Formula	Space group	Functional	Remark	ΔH<sub>f</sub> [eV/atom]	expt.
hexagonal TiSi	P6<sub>3</sub>/mmc, #194	HSE06 hybrid DFT	-	-0.54	TiSi (Pnma): formation enthalpy = -164.6 kJ/mol (298 K)
SrPdCd4	P-6m2	r2SCAN meta-GGA	-	-0.36	-
hexagonal AlPt<sub>3</sub>	P-6m2, #187	GGA-PBEsol	-	-0.48	AlPt3 (P4/mbm): formation enthalpy = -280 kJ/mol (quoted from the de Boer 1988 and Pretorius 1991 compilations)
trigonal Al<sub>4</sub>NP<sub>3</sub>	P3m1, #156	DFT-LDA	-	-0.64	-
trigonal Cu<sub>2</sub>LaSrAs<sub>2</sub>	P-3m1, #164	PET-OMat-S (machine-learned potential)	-	-0.86	-
SrMg3Cu2	P6/mmm	rev-vdW-DF2	-	-0.08	-
rhombohedral CIn<sub>4</sub>Cl<sub>6</sub>O	R3m, #160	r2SCAN+D3(BJ)-ATM	-	-0.94	-
tetragonal SnZr<sub>2</sub>Mg	I4/mmm, #139	r2SCAN-L	-	-0.33	-
tetragonal Ag<sub>2</sub>AuHf	I4/mmm, #139	MS-B86bl	-	-0.20	-
tetragonal Al<sub>2</sub>Se<sub>3</sub>	I4<sub>1</sub>md, #109	GGA-PBEsol	-	-0.80	Al2Se3 (phase not stated): formation enthalpy = -129 kcal/mol (298 K)
trigonal SnLaKF<sub>6</sub>	P3, #143	GGA-PBEsol	-	-3.22	-
rhombohedral AuBa<sub>2</sub>N	R3m, #160	HSE06 hybrid DFT	-	-0.54	-
cubic BiPdOs	F-43m, #216	RPA@r2SCAN	-	0.79	-
tetragonal Rh<sub>6</sub>NbV	P4/mmm, #123	SCAN+rVV10	doubtful: it includes the strain energy of another functional's geometry	-0.52	-
trigonal GaAl<sub>3</sub>AsBi<sub>3</sub>	P3m1, #156	HSE06 hybrid DFT	-	-0.09	-
Hg4 S1 Se1 Te2	Amm2	GGA-PBEsol	-	-0.15	-